DFT results

WC run on SbGa3N3As (space group P3m1) (remark: doubtful: it includes the strain energy of another functional's geometry) finished: energy of formation = 0.10 eV per atom
LDA run on MoCrN (space group P4/nmm, #129) finished: energy of formation = -0.54 eV per atom
MS2 run on TiAl2 (space group P2/m, #10) finished: density of states within about 0.2 eV of the Fermi level = 0.506 states/eV per atom
PBEsol run on BaCuZnGa2 (space group I-4m2) finished: density of states within about 0.2 eV of the Fermi level = 0.633 states/eV per atom, Drude plasma energy (mean over directions) = 4.815 eV, Drude plasma energy (in the basal plane) = 4.686 eV, Drude plasma energy (along c) = 5.063 eV, resistivity times mean free path, ρλ (mean over directions) = 13.15 10⁻¹⁶ Ω m², resistivity times mean free path, ρλ (in the basal plane) = 12.63 10⁻¹⁶ Ω m²
PBEsol run on calcite (calcium carbonate), external pressure of 7.5 GPa finished: calculated band gap = 5.07 eV
LAK run on WRu2Zn (space group Fm-3m, #225), external pressure of 10 GPa finished: density of states within about 0.2 eV of the Fermi level = 0.101 states/eV per atom
PBEsol run on IrPt2Al3 (space group Cmmm, #65) finished: volume = 14.0 Å³ per atom
r²SCAN run on Ga2NAs (space group P3m1, #156), -1% isotropic strain within the (0001) plane finished: strain normal to the (0001) plane = 0.473 %
optB88-vdW run on HgZn4SSe4 (space group R3m, #160) finished: volume = 24.5 Å³ per atom
HSE06 run on Sr6AgN (space group C2/m) finished: volume = 40.8 Å³ per atom
r²SCAN run on ZrZnAl2 (space group P4/mmm) finished: density of states within about 0.4 eV of the Fermi level = 0.239 states/eV per atom
r²SCAN run on Sr4Rh4PbSi3 (space group I4mm) finished: density of states within about 0.4 eV of the Fermi level = 0.510 states/eV per atom
PBEsol run on BaSrAg4S4 (space group C2/m) finished: energy of formation = -0.92 eV per atom
r2SCAN+rVV10 run on GaPOS3 (space group P1, #1) finished: energy of formation = -0.97 eV per atom
BEEF-vdW run on In5Al3Sb8 (space group Cm, #8) finished: volume = 34.6 Å³ per atom
HSE06 run on In3AlAsSb3 (space group Amm2, #38) finished: energy of formation = -0.27 eV per atom
PBEsol run on PtAu (space group R-3m, #166) finished: density of states within about 0.4 eV of the Fermi level = 0.703 states/eV per atom
WC run on InGaAl2SbAs3 (space group Cm, #8) (remark: doubtful: it includes the strain energy of another functional's geometry) finished: energy of formation = -0.11 eV per atom
HSE06 run on lithium indium diselenide (LiInSe2) (space group I-42d, #122), constrained to the LiGaSe2 lattice finished: calculated smallest direct gap = 2.760 eV [experiment: unstrained LiInSe2 (Pna21): band gap = 2.83 eV (300 K, UV-vis-NIR transmission)]
r²SCAN run on rocksalt calcium telluride finished: highest zone-centre vibration of the computed cell = 167.3 cm⁻¹
PBEsol run on MgZn4Se5 (space group R3m, #160) finished: lowest optical phonon at the zone centre (negative if imaginary) = 32.39 cm⁻¹, mean electronic relative permittivity = 6.846, long-wavelength refractive index (mean over directions) = 2.616
AM05 run on LaY2NC2 (space group P-3m1, #164), -1% isotropic strain within the (0001) plane finished: volume = 16.4 Å³ per atom
PBEsol run on Cd5S2Se3 (space group Imm2, #44) finished: volume = 26.7 Å³ per atom
rVV10 run on Pd4Ni (space group Immm, #71), constrained to the Rh4Ni lattice finished: net moment = 0.45 μB per atom
vdW-DF3-opt1 run on BaCuZn2Ga (space group Imm2, #44), constrained to the BaAgZn2Ga lattice finished: density of states within about 0.2 eV of the Fermi level = 0.517 states/eV per atom
HSE06 run on Cd2HgSeTe2 (space group Cm) finished: calculated band gap = 0.84 eV
r²SCAN run on CsRb2Au3As2 (space group R-3m) finished: volume = 31.1 Å³ per atom
OFR2 run on ScRuZn2 (space group I4/mmm, #139) finished: density of states within about 0.2 eV of the Fermi level = 0.365 states/eV per atom, mean Fermi velocity = 6.054 10⁵ m/s
r²SCAN run on NaGaTe2 (space group P-3m1, #164), constrained to the NaInTe2 lattice finished: mean distance to the nearest neighbour = 3.032 Å, mean distance from the Ga site to its 6 nearest neighbours = 2.930 Å
SevenNet-0+D3(BJ) (machine-learned potential) run on InAlO3 (space group R3m, #160), -3.6% isotropic strain within the (11-20) plane finished: volume = 10.7 Å³ per atom
PBEsol run on In6GaAlP8 (space group R3m, #160) finished: volume = 24.1 Å³ per atom
PBEsol run on VWTaO6 (space group P42nm, #102) (remark: not the ground state) finished: net moment = 0.11 μB per atom